First-principles data

PBE gives Hf4ZrC5 (space group I4/mmm) (+0.75% biaxial strain in the (001) plane) an a of 3.321 Å, a cell parameter along the c axis of 23.22 Å, a calculated density of 11.22 g/cm^3, an average nearest-neighbour interatomic distance of 2.316 Å, a shortest Zr nearest-neighbour distance of 2.341 Å and a maximum first-shell bond length around zirconium of 2.348 Å.
RPBE predicts that Ag2CO3 (space group C2/m) (on the lattice of Na2CO3) has a direction-averaged hole mass m_h (harmonic mean) of 1.732 mₑ.
PBEsol predicts that ordered Ga1.5Al0.5O3 (space group Cm, no. 8) (uniaxial [001] strain of +1.5%) has a direction-averaged hole mass m_h (harmonic mean) of 3.849 mₑ, a strain energy of 1.596 meV atom⁻¹ and an applied uniaxial stress (σ > 0 for tension) of 3.406 GPa.
LDA predicts that Al2NP (space group P-3m1, no. 164) has an average volume per atom of 11.3 Å^3/atom.
WC predicts that an ultrathin sheet of tin diselenide (SnSe2) (uniaxially strained in-plane by +2.4%, normal to a shortest lattice vector, remaining dimensions unchanged) has a computed E_g^dir of 1.101 eV.
PBEsol predicts that B2CoFe (space group I-4m2, no. 119) has a net magnetic moment μ of 0.37 Bohr magnetons per atom.
PET-OMAD-S (machine-learned potential) gives AlAsPSb (space group Pmm2, no. 25) (remark: without LO-TO splitting) a top zone-centre optical mode of 334 cm-1.
PBEsol gives C6Si5Sn (space group P3m1, no. 156) (at 1.5 gigapascals) (remark: without LO-TO splitting) a top zone-centre optical mode of 941 cm-1.
PBE predicts that GaInPSb (space group Pmm2, no. 25) ((100)-plane biaxial strain: -1.2%) has an average volume per atom of 27.6 Å^3/atom.
PBEsol gives hafnium silicate (HfSiO4) (space group Cmmm, no. 65) (remark: doubtful) a frequency of the lowest Γ-point optical mode (negative values denote imaginary frequencies) of 141.8 cm-1.
GW (G0W0 from PBE) gives YNbO4 (space group P-4m2) a computed E_g^dir of 3.119 eV. In experiments on YNbO4 (C2/c), the optical gap is 4.4 eV (at an unstated temperature, from Tauc plots of transmittance, on a single crystal).
r²SCAN predicts that an ultrathin sheet of MgO2Sn has an in-plane ⟨Y_2D⟩ of 51.43 N/m.
PBE gives antifluorite lithium selenide an a of 6.005 Å, a calculated density of 2.848 g/cm^3 and an average nearest-neighbour interatomic distance of 2.600 Å. When it is measured, a = 6.002 Å (antifluorite) and the density is 2.91 g/cm³.
PBE predicts that BaO6SrZr2 (space group Pm, no. 6) has a computed energy gap of 3.28 eV.
SevenNet-0 (machine-learned potential) predicts that Zr4CP4 (space group I4/mmm) (-0.75% biaxial strain in the (001) plane) has a frequency of the lowest Γ-point optical mode (negative values denote imaginary frequencies) of 32.12 cm-1.
HSE06 predicts that MnN3Th2 (space group C2/m, no. 12) has a highest spin moment of any atom of 2.764 Bohr magnetons.